Simulation summary

- CuInTe₂ (No. 122): HSE calculated E_g (direct) 1.02 eV; vs expt.: band gap = 1.06 eV
- beta-O₇P₂Zn₂ (No. 12): HSE calculated E_g (direct) 6.53 eV
- H₂N₂Th (No. 11): HSE calculated E_g (direct) 4.00 eV
- PbI2 (Fm-3m): HSE calculated E_g (direct) 2.75 eV; vs expt.: PbI2 (P-3m1): band gap = 2.6 eV (300 K)
- Cd₂F₆Hg (No. 71): HSE calculated E_g (direct) 4.06 eV
- GdO₄Rb₅ (No. 59): r²SCAN calculated E_g (direct) 2.06 eV
- O₁₂Pb₅Sr₂ (No. 12): HSE calculated E_g (direct) 2.50 eV
- F₄La₂S₂Sr (No. 139): HSE calculated E_g (direct) 2.74 eV
- LiHg2InTe4 (I-42m): HSE calculated E_g (direct) 1.21 eV
- langbeinite-type Cs₂Mg₂Mo₃O₁₂: r²SCAN calculated E_g (direct) 4.73 eV
- AsB₄P₃ (No. 156): HSE calculated E_g (direct) 3.80 eV
- KSbF6 (P42/mcm): HSE calculated E_g (direct) 7.72 eV
- CuAu-ordered GaAlAs2 (P-4m2): HSE06+D3 calculated E_g (direct) 2.04 eV, mass per unit volume 4.63 g cm⁻³, energy relative to competing phases 5 meV atom⁻¹
- LiBiTeO6 (P312): HSE calculated E_g (direct) 3.13 eV
- O₃TlY (No. 148): HSE calculated E_g (direct) 3.17 eV
- ClO₃PbV (No. 29): HSE calculated E_g (direct) 2.96 eV; vs expt.: ClO3PbV (Pnma): band gap = 2.25 eV (powder, diffuse reflectance)